DFT results

At the DFT (PBE) level, tetragonal tungsten silicide shows a volume of 14 Å³/atom. As measured, it has a volume of 13.48 Å³/atom (diffraction).

At the DFT (PBEsol) level, MgCdF₄ (Cmmm, orthorhombic) ((010) biaxial strain, ε = -3%) shows a volume of 12 Å³/atom.

At the DFT (PBEsol) level, Ti₂V₂Mn₂FeCo (P4mm, tetragonal) (ε_[001] = +1%, uniaxial) shows a volume of 12 Å³/atom.

According to DFT (PBEsol), SiGe₃C₄ (P4̄3m, cubic) has a volume of 11 Å³/atom.

At the PET-OMat-S (machine-learned potential) level, paramelaconite (Cu₄O₃) ((001) biaxial strain, ε = -3%) shows a volume of 12 Å³/atom. Experiment gives unstrained Cu4O3 (I41/amd) a volume of 12.09 Å³/atom (diffraction).

At the rVV10 level, Y₂Ge₂Te₅ (P3m1, trigonal) (P3m1-type order, 43% pairs of dissimilar atoms) shows a volume of 33 Å³/atom.

According to DFT (PBE), MnAu (Pm-3m) has a volume of 16 Å³/atom.

According to r2SCAN meta-GGA, In2AlN3 (P-3m1) has a volume of 11 Å³/atom.

According to DFT-LDA, Sc₃BSn (Pm3̄m, cubic) (ε_[111] = -2%, uniaxial) has a volume of 19 Å³/atom. Measurements on unstrained Sc3BSn (Pm-3m) find a volume of 19.10 Å³/atom (diffraction).

At the DFT (PBE) level, GeSi₇C₈ (P3m1, trigonal) shows a volume of 11 Å³/atom.

According to LAK, rock-salt manganese monoxide (Fm3̄m, cubic) (remark: not the ground state) has a volume of 11 Å³/atom. Experimentally, it has a volume of 10.97 Å³/atom (diffraction).

At the PET-OMat-S (machine-learned potential) level, LiMnAs (P4/nmm, tetragonal) (ε_[110] = +2%, uniaxial) shows a volume of 15 Å³/atom.

At the DFT (PBEsol) level, CoMnV₂O₇ (C2, monoclinic) shows a volume of 12 Å³/atom.

At the rSCAN level, AsGa3N4 (P3m1) shows a volume of 12 Å³/atom.

According to DFT (PBE), Ga₈P₃As₂Sb₃ (Pm, monoclinic) ((100) biaxial strain, ε = +2.4%) has a volume of 26 Å³/atom.

At the DFT (PBE) level, CsTlPb₂F₆ (R3, rhombohedral) shows a volume of 23 Å³/atom.

According to SCAN, cubic lanthanum aluminum oxide (Pm3̄m, cubic) has a volume of 11 Å³/atom. In the lab, LaAlO3 (Pm-3m) shows a volume of 11.08 Å³/atom (diffraction).

According to PBE+D3(BJ), In₈Te₂Se₃S₃ (P3m1, trigonal) (ε_[11̄00] = +1.6%, uniaxial) has a volume of 30 Å³/atom.

According to r2SCAN meta-GGA, KMgH3 (Pm-3m) (+1.5% biaxial strain in the (001) plane) has a volume of 13 Å³/atom. Measurements on unstrained KMgH3 (Pm-3m) find a volume of 13.04 Å³/atom (diffraction).

At the MS2 level, PbSnTe₂ (R3̄m, rhombohedral) shows a volume of 32 Å³/atom.

At the rev-vdW-DF2 level, ZnPb₂SnO₅ (P3m1, trigonal) ((0001) biaxial strain, ε = +0.8%) shows a volume of 16 Å³/atom.

According to r2SCAN meta-GGA, Sn₃Ge₅ (P4̄3m, cubic) has a volume of 27 Å³/atom.

According to MACE-MPA-0 (machine-learned potential), As2O3 (P-3m1) has a volume of 12 Å³/atom. When As2O3 (P21/c) is measured, the volume is 15.30 Å³/atom (diffraction).

At the r2SCAN meta-GGA level, Fe (I4/mmm) (+2.4% uniaxial strain along [001]) shows a volume of 12 Å³/atom. Experiment gives unstrained Fe (Im-3m) a volume of 11.64 Å³/atom (10 K, diffraction).

According to DFT (PBE), SrFe₂HfO₆ (R3, rhombohedral) ((0001) biaxial strain, ε = +3%) has a volume of 13 Å³/atom.

According to DFT (PBE), HAlO₂ (Pa3̄, cubic) (P213 starting geometry) has a volume of 7 Å³/atom. In the lab, HAlO2 (Pnma) shows a volume of 7.37 Å³/atom (diffraction).

At the r2SCAN meta-GGA level, CSi₃ (C2, monoclinic) shows a volume of 15 Å³/atom.

According to SevenNet-l3i5 (machine-learned potential), CaBi₂Pb (P4/mmm, tetragonal) (ε_[100] = -0.5%, uniaxial) has a volume of 31 Å³/atom.

According to PET-OMAD-S+D3(BJ) (machine-learned potential), Lu₂TaNbO₈ (C222, orthorhombic) (pressurized to 3 GPa) has a volume of 14 Å³/atom.

At the r2SCAN meta-GGA level, sodium hexafluoroindate (Na₃InF₆) (P2₁/c, monoclinic) shows a volume of 13 Å³/atom.

At the DFT (PBEsol) level, CsKBr2 (P-3m1) shows a volume of 41 Å³/atom.

At the DFT-LDA level, SnSiC₂ (P3m1, trigonal) shows a volume of 13 Å³/atom.